- MgZnBaTe$_3$ (Cmcm, no. 63): r2SCAN+D3(BJ)-ATM computed E$_g$^dir 0.768 eV
- HgIn$_2$Te$_2$ (P2$_1$/m, no. 11): DFT-HSE06 V/N 31.2 Å3/atom
- L12 TiNi3 (Pm-3m): DFT-r2SCAN mass per unit volume 8.145 g/cm³, mean nearest-neighbour distance 2.527 Å, a-axis lattice constant 3.574 Å, Ni-site bond length averaged over the 12 nearest neighbours 2.527 Å
- Fe$_2$LiSi (Fm$\bar{3}$m, no. 225): DFT-PBEsol mass per unit volume 5.921 g/cm³, mean nearest-neighbour distance 2.373 Å, a-axis lattice constant 5.480 Å, Fe-site bond length averaged over the 8 nearest neighbours 2.373 Å
- Al$_5$N$_2$SbP$_2$ (Cm, no. 8): DFT-HSE06 D(E) averaged from about 0.4 eV below to about 0.4 eV above E$_F$ 0.070 states/eV per atom
- SnGe$_2$SiS$_8$ (P$\bar{4}$, no. 81): DFT-PBEsol elastic stiffness constant C$_{33}$ 39.85 GPa, elastic stiffness constant C$_{44}$ 22.52 GPa, VRH Poisson's ratio 0.232, polycrystalline P-wave velocity 3.463 km s⁻¹, polycrystalline shear wave velocity 2.047 km s⁻¹, θ$_D$ from elastic constants 233.9 K
- NiAs-type SnCu (P63/mmc), +2.4% biaxial strain in the (10-10) plane: DFT-PBEsol V/N 18.7 Å3/atom; vs experiment: unstrained SnCu (P63/mmc): volume 19.33 Å³/atom (diffraction)
- TiZn$_2$O$_4$ (P$\bar{3}$m1, no. 164): DFT-HSE06 (remark: without LO-TO splitting) highest Γ-point phonon frequency 781 1/cm; vs experiment: TiZn2O4 (alloy, Fd-3m): highest zone-centre phonon 721 cm⁻¹ (295 K, polarized Raman)